BiI4LaO4Pr2 (P4mm) by r²SCAN => mean atomic volume 27 A^3/atom
CuLaSb2 (P4/nmm) by GGA-PBEsol => mean atomic volume 24 A^3/atom
GeSb4Se7 (P-3m1) by vdW-DF-cx => mean atomic volume 26 A^3/atom
AgAlMg2S4 (I-4) by r²SCAN => mean atomic volume 22 A^3/atom
Hg2Zn (P63/mmc) by r²SCAN+rVV10 => mean atomic volume 21 A^3/atom
HSe16W8 (P-6m2) by r²SCAN => mean atomic volume 21 A^3/atom
GeW4 (P4/nmm) by r²SCAN => mean atomic volume 16 A^3/atom
CHf4N2 (C2/m) by r²SCAN => mean atomic volume 14 A^3/atom
OZr3 (P63/mcm) by r²SCAN => mean atomic volume 18 A^3/atom; vs measured: OZr3 (R-3c): volume 17.83 Å³/atom (diffraction)
Sc3Zr6Ga2Ge6Te (P-4m2) by r²SCAN+rVV10 => mean atomic volume 19 A^3/atom
Hf11N16W (P2), spin polarisation off by r²SCANh => mean atomic volume 11 A^3/atom
CHf6O14 (P-1) by GGA-PBEsol => mean atomic volume 11 A^3/atom